{"formula": "Ca2GeO4", "sg": "Fddd", "xc": "WC", "theoretical smallest direct gap [eV]": 3.749}
{"formula": "Hg2Mg2Se3Te", "sg": "P-4m2", "case": "(100) plane strained biaxially by -0.8%", "xc": "LDA", "remark": "doubtful: the gap is so narrow that the bands may be crossed or inverted", "theoretical smallest direct gap [eV]": 0.144}
{"formula": "tetragonal potassium azide", "case": "-3% [100] uniaxial strain, lateral dimensions fixed", "xc": "DD-r2SCANH", "theoretical smallest direct gap [eV]": 7.656}
{"formula": "CdH5Rb3", "sg": "I4/mcm", "xc": "HSE06", "theoretical smallest direct gap [eV]": 4.260}
{"formula": "Cd2PbS2Te", "sg": "P3m1", "case": "at the lattice parameters of Cd2HgS2Te", "xc": "PBEsol+D3", "theoretical smallest direct gap [eV]": 0.827}
{"formula": "Cu2HgSiSeS2Te", "sg": "Cm", "case": "-1.5% uniaxial strain along [100], other dimensions held", "xc": "mTASK", "theoretical smallest direct gap [eV]": 0.828}
{"formula": "AuBrO2Sr2", "sg": "R-3m", "case": "at the lattice parameters of Sr2AgO2Br", "xc": "M08-HX", "theoretical smallest direct gap [eV]": 6.399}
{"formula": "Cd3Se2Te", "sg": "Imm2", "xc": "B3LYP", "theoretical smallest direct gap [eV]": 1.374}
{"formula": "MgZn3S2Se2", "sg": "R3m", "xc": "r2SCAN+rVV10", "theoretical smallest direct gap [eV]": 2.164}
{"formula": "CGa4O4", "sg": "I-4", "case": "uniaxial strain ∥ [110]: +1.5%", "xc": "HSE06", "theoretical smallest direct gap [eV]": 3.460}
{"formula": "Bi2CaO6Sr", "sg": "R3", "xc": "revPBE0", "theoretical smallest direct gap [eV]": 4.388}
{"formula": "HgNa2SSe3Sn", "sg": "Cm", "xc": "HSE06", "theoretical smallest direct gap [eV]": 1.701}
{"formula": "BaO8Sb2Zr", "sg": "P-3m1", "xc": "PBEsol0", "theoretical smallest direct gap [eV]": 5.317, "shear modulus (Hill average) [GPa]": 26.18, "Young's modulus (Hill average) [GPa]": 69.14, "elastic constant C11 [GPa]": 124.0, "elastic constant C12 [GPa]": 77.54, "elastic constant C13 [GPa]": 26.78}
{"formula": "cubic boron arsenide", "case": "(110) plane strained biaxially by +1%", "xc": "HSE06", "theoretical smallest direct gap [eV]": 3.935, "energy relative to the unstrained cell [meV/atom]": 3.114, "mean in-plane stress, positive in tension [GPa]": 3.699, "observed": "unstrained BAs (F-43m): smallest direct gap = 4.12 eV (298 K, ellipsometry)"}
{"formula": "Cd4STe5Zn2", "sg": "P3m1", "xc": "PBEsol", "theoretical smallest direct gap [eV]": 0.186}
{"formula": "In2AlGaS4", "sg": "Cm", "case": "+1% biaxial strain in the (010) plane, other dimensions held", "xc": "HSE06", "theoretical smallest direct gap [eV]": 2.184}
{"formula": "ordered InP0.75As0.25", "sg": "P-43m", "case": "at the lattice parameters of In4P3Sb", "xc": "PBEsol", "remark": "doubtful: the gap is so narrow that the bands may be crossed or inverted", "theoretical smallest direct gap [eV]": 0.018}
{"formula": "h-BN", "sg": "P63/mmc", "case": "+1.5% shear strain between [1-100] and [0001]", "xc": "LDA", "theoretical smallest direct gap [eV]": 4.427, "observed": "BN (hexagonal layered, P63/mmc): smallest direct gap = 6.36 eV (film, 300 K, photocurrent excitation spectroscopy)"}
{"formula": "Mg2GeO4 (magnesium orthogermanate)", "sg": "Imma", "xc": "GW (G₀W₀@PBEsol)", "theoretical smallest direct gap [eV]": 5.689, "observed": "Mg2GeO4 (spinel, Fd-3m): optical gap = 5.1 eV (film, spectroscopic ellipsometry)"}
{"formula": "BaSc2Se6Sr", "sg": "Cm", "xc": "HSE06", "theoretical smallest direct gap [eV]": 2.683}
{"formula": "Ga3NO3", "sg": "R-3m", "case": "at the lattice parameters of Al3NO3", "xc": "HISS", "theoretical smallest direct gap [eV]": 5.343}
{"formula": "ordered AgTe0.25S1.75", "sg": "P1", "case": "(001) plane strained biaxially by +2.4%", "xc": "LDA", "theoretical smallest direct gap [eV]": 1.165}
{"formula": "wurtzite zinc telluride", "sg": "P6_3mc", "case": "(10-10) plane strained biaxially by +1.2%", "xc": "DD-r2SCANH", "theoretical smallest direct gap [eV]": 2.407, "observed": "ZnTe (P63mc): band gap = 2.3 eV (nanostructure, micro-photoluminescence of single nanowires at room temperature)"}
{"formula": "TiGe3C4", "sg": "R3m", "xc": "HSE06", "theoretical smallest direct gap [eV]": 2.547}
{"formula": "Mg2Cd2S3Te", "sg": "R3m", "xc": "AM05", "theoretical smallest direct gap [eV]": 0.611}
{"formula": "AlB2GaN4", "sg": "Pm", "case": "(010) plane strained biaxially by +1.5%", "xc": "HSE06", "theoretical smallest direct gap [eV]": 5.246, "energy relative to the unstrained cell [meV/atom]": 7.778, "mean in-plane stress, positive in tension [GPa]": 10.33}
{"formula": "GaInLi2O4", "sg": "I-4", "xc": "HSE06", "theoretical smallest direct gap [eV]": 3.939}
{"formula": "Al2InN4Sc", "sg": "P-4m2", "case": "(100) plane strained biaxially by +2.4%", "xc": "r2SCAN", "theoretical smallest direct gap [eV]": 2.097}
{"formula": "CdZn3Se3Te", "sg": "Cm", "case": "-3% uniaxial strain along [001]", "xc": "r2SCAN+SOC", "theoretical smallest direct gap [eV]": 0.758}
{"formula": "ordered Mg0.5Zn0.5O", "sg": "P-4m2", "case": "(001) plane strained biaxially by +2%", "xc": "B3LYP", "theoretical smallest direct gap [eV]": 3.869, "observed": "Mg0.5Zn0.5O (alloy, P63mc): band gap = 4.5 eV (film)"}
{"formula": "KNa2POS3", "sg": "Cm", "case": "at 1 GPa", "xc": "r2SCAN", "theoretical smallest direct gap [eV]": 3.584}
{"formula": "RbS4TlY2", "sg": "P-6m2", "xc": "r2SCAN", "theoretical smallest direct gap [eV]": 3.187}